Simulation summary

Within G0W0@r2SCAN, Zn8Te7S (#216) is found to have an electron energy at the onset of rapid impact ionization from G0W0 of 6.94 eV, a calculated G₀W₀ bandgap E_g entering the impact ionisation rates of 1.89 eV, an onset energy of fast impact ionization for holes (G0W0) of 11.0 eV and a one-shot GW lifetime of electrons 15 eV above the bottom of the conduction band of 0.61 fs. A (100) slab of scandium nitride Sc2N (#227) was studied in r²SCAN, where its vacuum work function equals 2.87 eV. Within r2SCANh, of the electrons alone, at long wavelengths, the zirconium titanium oxide Zr3TiO8 (#1) is found to have a n_max − n_min of 0.091 and an optical refractive index of 2.206. rock-salt LaSe (Fm-3m) was studied in r²SCAN, where its Drude plasma frequency calculated with r2SCAN equals 5.46 eV, its line resistivity at 8 nm linewidth and 300 K (square cross-section, r2SCAN) equals 34.6 micro-ohm cm, its ρ_ph(77 K) from Ziman's resistivity formula equals 4.45 micro-ohm cm, its Drude mean free time of electrons at 300 K from the r2SCAN functional equals 7.4 fs, its r2SCAN relative temperature coefficient of the electron-phonon resistivity, d(ln ρ)/dT, at 300 K equals 0.346 % per K and its resistivity ratio of the least conductive to the most conductive direction at the r2SCAN level equals 1.00. Within HSE, the scandium indium sulfide ScInS3 (#36) is found to have a calculated direct gap E_g^dir of 3.07 eV, a calculated band gap with SOC of 2.97 eV, a density of 3.37 g/cm3 and an E_compound − E_competing phases of 30 meV per atom. Within r2SCAN+rVV10, the hafnium titanium nitride HfTi2N2 (#71) is found to have a total magnetic moment per atom of 0.00 μB per atom. LaO(O2) (#63) was studied in r2SCAN, with PBEsol's ε∞, where its highest Γ-point phonon frequency including LO–TO splitting equals 1229 cm-1. A (0001) slab of BaAg2MnV2O8 (#147) was studied in r2SCAN+U (remark: may be polar), where its surface energy per unit area equals 1.46 J/m^2. Within r²SCAN, Y3Te2S2 (C2/m) is found to have a density of 4.96 g/cm3, an E_compound − E_competing phases of 35 meV per atom and a N(E_F) of 0.26 per eV per atom. Within vdW-DF3-opt2, the lead bismuth selenide Pb3Bi2Se6 (#166) is found to have a total magnetic moment per atom of 0.00 μB per atom. SrSn3O2F10 (#12) was studied in HSE, where its calculated direct gap E_g^dir equals 5.42 eV and its calculated band gap with SOC equals 5.42 eV. PbZnVO4(OH) (#19) was studied in r2SCAN+U, where its V/N equals 12.0 Å³ per atom. Experiment gives CuAlS2 (I-42d) a band gap of 3.5 eV (optical absorption and thermoreflectance). chalcopyrite CuAlS2 (I-42d) was studied in HSEsol, where its calculated energy gap equals 3.07 eV. Within r2SCAN+U, the scandium vanadium oxide ScV2O6 (#8) is found to have a V/N of 11.2 Å³ per atom. Within r²SCAN, SrZnAs2O7 (P21/c) is found to have a density of 4.55 g/cm3, an E_compound − E_competing phases of -2 meV per atom and an energy of cohesion of 4.53 eV per atom. Ag2GaBSe4 (#82) was studied in Boltzmann equation in the hybrid HSE06, where its κ_C/(κ_P + κ_C) at 300 K (phonon BTE, HSE06) equals 15.42 %, its max/min LTC anisotropy at 300 K (DFT-HSE06 + BTE) equals 1.27, its min. principal κ_L (300 K, BTE, HSE06) equals 0.74 W/m·K, its mean relative phonon linewidth at 300 K (BTE, HSE06) equals 4.13 % and its average lattice thermal conductivity at 300 K (HSE06) equals 0.87 W/m·K. LiGeSbTe3 (#156) was studied in phonons at Γ and the response to a field (r2SCAN+rVV10), where its ε_s (AMSET input) equals 244.4 and its effective polar-optical-phonon (POP) energy equals 23 meV. Measurements on BaSnO3 (Pm-3m) find a smallest direct gap of 3.1 eV (cubic perovskite, single crystal, optical transmission), a band gap of 3.1 eV (perovskite) and a density of 7.24 g/cm³ (cubic, 298 K). cubic BaSnO3 was studied in r2SCANh, where its calculated direct gap E_g^dir equals 3.01 eV, its calculated band gap with SOC equals 2.55 eV, its density equals 7.23 g/cm3 and its E_compound − E_competing phases equals -38 meV per atom. scheelite SrWO4 (#88) was studied in AMSET without the carriers' screening of phonons (r2SCAN's bands fitted to HSE06's, with spin-orbit coupling), where its fraction of electron scattering due to polar phonons in the pure crystal at 900 K equals 99 %, its thermoelectric power factor (PF) anisotropy ratio, best/worst axis, with electron doping optimised for the best axis (AMSET, T = 900 K) equals 3.0, its AMSET-calculated best-axis power factor (PF) at 900 K, maximized over electron concentration equals 1.7 μW/(cm K²), its electrical conductivity at an electron concentration of 10¹⁹ cm⁻³ and 900 K (AMSET) equals 0.00 S/cm and its electron drift mobility μ computed using AMSET at a carrier density of 10¹⁹ cm⁻³ and 900 K equals 0.0 cm2/V·s. Ti3O4 (I4/mmm) (wavelength: 633, thickness: 10) was studied in r2SCAN, from the optical spectrum, where its Drude plasma energy ħω_p equals 5.98 eV. As measured, IrAl (Pm-3m) has a density of 13.709 g/cm³ (X-ray). Within r²SCAN, B2 IrAl (#221) is found to have a density of 13.58 g/cm3, an E_compound − E_competing phases of -130 meV per atom, an energy of cohesion of 6.39 eV per atom and a N(E_F) of 0.18 per eV per atom. A (111) slab of SbB3O6 (#5) was studied in r2SCAN+rVV10, where its surface energy per unit area equals 0.79 J/m^2. Cu2MgSiSeS3 (#31) (temperature: 300) was studied in HSE, where its lattice thermal conductivity along the c axis at 300 K (BTE, HSE06) equals 3.64 W/m·K. CrIrO4 (Cmmm) was studied in r2SCAN+DMFT at 600 K (remark: with mostly assumed scattering), where its κ_e(600 K) from paramagnetic DMFT equals 6.3 W/m·K and its DMFT-calculated S²/ρ in the PM phase at 600 K equals 0.0 μW/(cm K²).